| crystal | symmetry | case | functional | remark | result | measured |
|---|---|---|---|---|---|---|
| Ta2MoCN2 | Pm | - | vdW-DF3-opt1 | - | near-Fermi-level density of states (DOS, window half-width ≈ 0.2 eV) 0.185 states/eV per atom | - |
| germanium disulphide | I-42d, No. 122 | - | PET-OMat-S (machine-learned potential) | - | directionally averaged lattice thermal conductivity κ_L at 300 K 6.009 W m⁻¹ K⁻¹; κ_L perpendicular to c at 300 K 5.701 W m⁻¹ K⁻¹; c-axis lattice thermal conductivity at 300 K 6.624 W m⁻¹ K⁻¹; mean κ_lat of the monoisotopic crystal at T = 300 K 6.147 W m⁻¹ K⁻¹ | - |
| ordered Ga0.2In0.8N | I-4m2, No. 119 | in the ScIn4N5 lattice | PET-MAD-S 1.6 (machine-learned potential) | without LO-TO splitting | highest Γ-point phonon frequency 582 1/cm | - |
| SrAgBi | P-6m2, No. 187 | - | DFT-r2SCAN | - | atomic volume 31 Å³ per atom | SrAgBi (P63/mmc): volume = 29.10 Å³/atom (diffraction) |
| TiRu5 | P-62m | - | MS0 | - | atomic volume 14 Å³ per atom | - |
| OsRuSb4 | P2/m | - | OFR2 | doubtful: the gap is so narrow that the bands may be inverted | reciprocal of the direction-averaged inverse hole effective mass 0.389 m_0 | - |
| Co3Al2Ge | Cmmm | - | DFT-HSE06 | - | near-Fermi-level density of states (DOS, window half-width ≈ 0.2 eV) 0.246 states/eV per atom; spin polarization near the Fermi level 7.43 %; maximum local spin moment 0.946 Bohr magnetons | - |
| Au2AgZn | P4/mmm, No. 123 | - | DFT-r2SCAN | - | atomic volume 17 Å³ per atom | - |
| Mo2GaC MAX phase | P6_3/mmc, No. 194 | uniaxial [1-100] strain of -2% | PET-OMat-S (machine-learned potential) | - | atomic volume 13 Å³ per atom | - |
| Mg3Sn3S4Se2 | P3m1 | - | DFT-r2SCAN | - | C33 111.8 GPa; C44 42.22 GPa; ν (Hill average) 0.282; longitudinal sound velocity v_l (polycrystalline) 4.799 km/s; transverse acoustic velocity v_T in polycrystalline form 2.643 km/s; Debye temperature Θ_D from the average sound velocity 312.9 K | - |
| antimony sulfide bromide | P3m1, No. 156 | in the InSBr lattice | rev-vdW-DF2 | - | calculated minimum direct band gap 1.193 eV | unstrained SbSBr (Pnma): band gap = 2.2 eV (single crystal, photoconductivity spectrum) |
| Ti3Ru4Ta | Pmmm | - | DFT-PBEsol | - | near-Fermi-level density of states (DOS, window half-width ≈ 0.2 eV) 0.438 states/eV per atom; Voigt–Reuss–Hill shear modulus 112.9 GPa; VRH-averaged elastic modulus E 293.6 GPa; ν (Hill average) 0.300; longitudinal sound velocity v_l (polycrystalline) 6.148 km/s; transverse acoustic velocity v_T in polycrystalline form 3.288 km/s | - |
| α-mercury(II) sulfide | - | uniaxial [0001] strain of -0.75% | rev-vdW-DF2 | - | calculated minimum direct band gap 1.264 eV | unstrained HgS (α (cinnabar, hexagonal), P3121): band gap = 2.0 eV |
| Ga2AlBP4 | P3m1, No. 156 | biaxially strained by +1.5% in the (10-10) plane | DFT-r2SCAN | without LO-TO splitting | highest Γ-point phonon frequency 675 1/cm | - |
| Ca2LaNbO6 | I4/m, No. 87 | - | WC | doubtful: it includes the strain energy of another functional's geometry | ΔE_f -3.0 eV atom⁻¹ | - |
| YCuSi | P4/nmm, No. 129 | - | DFT-PBEsol | - | atomic volume 18 Å³ per atom | YCuSi (P63/mmc): volume = 18.49 Å³/atom (diffraction) |